When FeCr3W2 (Amm2) is calculated with r2SCAN, the net magnetization is 0.45 Bohr magnetons per atom.

When ordered Hf0.5Ti0.5Fe5 (C2/m) is calculated with r2SCAN (remark: doubtful), the net magnetization is 1.81 Bohr magnetons per atom.

We ran r2SCAN on SnAl5Fe4Mn2 (Imm2) and found that its net magnetization is 1.13 Bohr magnetons per atom.

We ran r²SCAN+D3(BJ) on V2WTaS8 (P3m1) and found that its net magnetization is 0.21 Bohr magnetons per atom.

When NiGaO3 (P63/mmc) (+1% biaxial strain in the (11-20) plane) is calculated with HSE06, the net magnetization is 0.20 Bohr magnetons per atom.

We ran MS-B86bl on GaVO3 (R-3) (at the lattice parameters of VAlO3) and found that its net magnetization is 0.40 Bohr magnetons per atom.

When Pt3Cr2 (I4/mmm) is calculated with OFR2 (remark: doubtful), the net magnetization is 0.36 Bohr magnetons per atom.

We ran MS-B86bl on TiCu7 (Fm-3m) and found that its net magnetization is 0.11 Bohr magnetons per atom.

When MnCoNi10 (C2/m) is calculated with LDA, the net magnetization is 0.90 Bohr magnetons per atom.

When Co5Ge (P2/m) is calculated with PBEsol (remark: doubtful: it relaxed to a cell whose proportions differ from the given one's by over 8%), the net magnetization is 1.01 Bohr magnetons per atom.

We ran PBEsol on Ni4CaO8 (R-3m) (uniaxially strained by -1.5% along [0001]) and found that its net magnetization is 0.14 Bohr magnetons per atom.

We ran LDA on CoIr7 (Fm-3m) and found that its net magnetization is 0.00 Bohr magnetons per atom.

We ran optB86b-vdW on Ba3CoO6 (C2/m) and found that its net magnetization is 0.30 Bohr magnetons per atom.

When B2 ZnMn (Pm-3m) is calculated with HISS, the net magnetization is 2.12 Bohr magnetons per atom.

We ran PBEsol on Sc3CoNi2 (P4/mmm) and found that its net magnetization is 0.05 Bohr magnetons per atom.

When TaFeIr2 (I-4m2) (on the lattice of CrFeIr2) is calculated with WC, the net magnetization is 0.16 Bohr magnetons per atom.

We ran r2SCAN on Mn5As (Cmmm) (at the lattice parameters of Co5As) (remark: doubtful) and found that its net magnetization is 0.51 Bohr magnetons per atom.

When ScMnAsO (P4/nmm) (-0.5% biaxial strain in the (001) plane) is calculated with PBEsol+SOC, the net magnetization is 0.43 Bohr magnetons per atom.

We ran r²SCAN+rVV10 on rhombohedral nickel trifluoride (R-3c) and found that its net magnetization is 0.25 Bohr magnetons per atom.

When PtCo2Pd (P4mm) (on the lattice of FeCo2Pd) is calculated with PBEsol, the net magnetization is 0.98 Bohr magnetons per atom.

When Ag3Ti (P63/mmc) (under biaxial strain of +2% in the (0001) plane) is calculated with optB88-vdW, the net magnetization is 0.27 Bohr magnetons per atom.

When InNi2PdCo (P3m1) is calculated with PBEsol+SOC, the net magnetization is 0.54 Bohr magnetons per atom.

We ran PBEsol on CdIrF6 (R-3) and found that its net magnetization is 0.12 Bohr magnetons per atom.

We ran HSE06 on NiAs-type chromium monotelluride (P63/mmc) and found that its net magnetization is 2.00 Bohr magnetons per atom. Experimentally, it has a saturation moment per atom of 1.15 μB (NiAs-type hexagonal, 2 K, vibrating sample magnetometry).